Simulation summary

PBEsol predicts that Au2PtIn (I4/mmm) has a ρ0λ averaged over transport directions of 9.647 10⁻¹⁶ Ω m², a basal-plane resistivity scaling figure of merit (ρ0λ) of 9.936 10⁻¹⁶ Ω m², a Poisson's ratio (Hill) of 0.425, a polycrystalline longitudinal sound velocity of 3.440 km/s, a S-wave velocity of the polycrystalline material of 1.239 km/s and a ΘD (elastic) of 162.3 K.

LDA+SOC gives Mg5S4Te (I-4m2) (under biaxial strain of +2% in the (001) plane) a computed Eg of 1.65 eV.

r²SCAN+rVV10 predicts that ZrPt2Se4Te2 (P-3m1) has a density ρ of 8.045 g/cc, a mean nearest-neighbour distance of 2.627 angstrom, a lattice constant a of 3.840 angstrom, a c-axis lattice parameter of 17.01 angstrom and an average Zr-site bond length (6 nearest neighbors) of 2.711 angstrom.

PBEsol gives Cs4Mg2Cd2As3P (Fmm2) (remark: without LO-TO splitting) a top zone-centre optical mode of 268 cm⁻¹.

r2SCAN gives InGa5P3Sb3 (P3m1) (pressurized to 1 GPa) (remark: without LO-TO splitting) a top zone-centre optical mode of 362 cm⁻¹.

HSE06 gives LiCaIrH6 (F-43m) a lowest zone-center optical phonon frequency (negative if imaginary) of 144.1 cm⁻¹.

HSE06 gives In5GaAs3PSb2 (P1) a computed direct band gap of 0.322 eV.

r2SCAN predicts that YAsTe (P4/nmm) (pressurized to 1.5 GPa) (remark: without LO-TO splitting) has a top zone-centre optical mode of 191 cm⁻¹.

Experiment gives Ti6O (P-31m) a volume of 15.43 Å³/atom (diffraction). PBEsol gives Ti6O (Cmmm) a mean atomic volume of 14.5 Å³ per atom.

HSE06 gives InAl3P2As2 (R3m) (under biaxial strain of +1% in the (0001) plane) a computed direct band gap of 2.401 eV, a strain energy of 2.398 meV atom⁻¹ and an average of the two in-plane principal stresses (tension taken as positive) of 1.650 GPa.

PBEsol gives La2CdPbO4Br2 (Amm2) a GH of 10.09 GPa, a Young's modulus E in the Hill approximation of 27.08 GPa, a highest Γ-point phonon frequency of the simulation cell of 548.2 cm⁻¹, an energy relative to the composition-weighted average of LaPbO2Br and LaCdO2Br in their I4mm forms of -2.668 meV atom⁻¹, a Poisson's ratio (Hill) of 0.342 and a polycrystalline longitudinal sound velocity of 2.558 km/s.

HSE06 gives SrCa5Sb3At3 (Cm) (pressurized to 6 GPa) a computed direct band gap of 1.814 eV.

r2SCAN predicts that PbNb2GaSb2 (P-4m2) has a heat of formation of -0.15 eV/atom.

HSE06 predicts that Ni2CuZn (C2/m) (same cell size and shape as Ir2CuZn) has a computed Eg of 0.00 eV.

PBEsol predicts that Li6YLuAs4 (C2/m) has a GH of 49.80 GPa, a Young's modulus E in the Hill approximation of 116.4 GPa, a highest Γ-point phonon frequency of the simulation cell of 471.4 cm⁻¹, an energy relative to the composition-weighted average of Li3YAs2 and Li3LuAs2 in their P-3m1 forms of 0.987 meV atom⁻¹, a Poisson's ratio (Hill) of 0.169 and a polycrystalline longitudinal sound velocity of 4.989 km/s.

HISS gives LaAu4Zn (F-43m) a DOS within ~0.2 eV of EF of 0.477 states/eV per atom.

LDA gives LaBiAl2O6 (R3) a computed direct band gap of 3.005 eV.

r2SCAN predicts that AgHg2AlSe4 (I-42m) has a lattice constant a of 6.093 angstrom, a c-axis lattice parameter of 11.64 angstrom, a density ρ of 6.547 g/cc and a mean nearest-neighbour distance of 2.504 angstrom.

r2SCAN predicts that Mg4SiGeO8 (F-43m) has a mean atomic volume of 9.7 Å³ per atom.

SevenNet-l3i5 (machine-learned potential) predicts that Au2InGaSe4 (I-42m) (remark: without LO-TO splitting) has a top zone-centre optical mode of 179 cm⁻¹.

r²SCAN+rVV10 predicts that Ga4TiO8 (C2/m) has a computed Eg of 3.02 eV.

r²SCAN+rVV10 predicts that Co3InC (Pm-3m) (remark: doubtful: a missing or small moment may come from starting with too little spin, or none) has a mean atomic volume of 10.8 Å³ per atom.

r²SCAN+D3(BJ) gives Sc2AsPO6 (R3m) a static relative permittivity of 9.0.

LDA predicts that InGaP2 (Cmmm) (pressurized to 3 GPa) has a mean atomic volume of 22.6 Å³ per atom.

HSE06 predicts that Rb4HFBr2 (P2/m) (remark: without LO-TO splitting) has a top zone-centre optical mode of 536 cm⁻¹.

GAM predicts that CsOsF6 (R-3) has a largest local spin magnetic moment μ_spin of 2.206 μB.

r²SCAN-L predicts that Zn3S2Te (P3m1) has a mean atomic volume of 22.5 Å³ per atom.

HSE06 gives Ca2AgAl7 (P-4m2) (same cell size and shape as La2AgAl7) a computed Eg of 0.00 eV.

PBEsol+DMFT gives Al2Ni3As (R-3m) a largest paramagnetic-state d-shell local moment at long times of 0.020 μB, a largest instantaneous d-electron local moment of 0.965 μB and a quasiparticle mass renormalization of 1.190.

r²SCAN+D3(BJ) predicts that Rb2CdGeSe4 (I-42m) has a heat of formation of -0.97 eV/atom.

PET-OMat-S (machine-learned potential) gives Zn7S4Se3 (R3m) a lowest zone-center optical phonon frequency (negative if imaginary) of 31.68 cm⁻¹, an average lattice thermal conductivity at room temperature of 10.97 W/mK, a basal-plane (⊥ c) lattice thermal conductivity at room temperature of 11.81 W/mK, a lattice thermal conductivity in the c direction at room temperature of 9.290 W/mK and a κl,avg (300 K, no isotope scattering) of 11.35 W/mK.

r2SCAN gives SrCaMgAsP (Cmc2_1) a static relative permittivity of 15.6.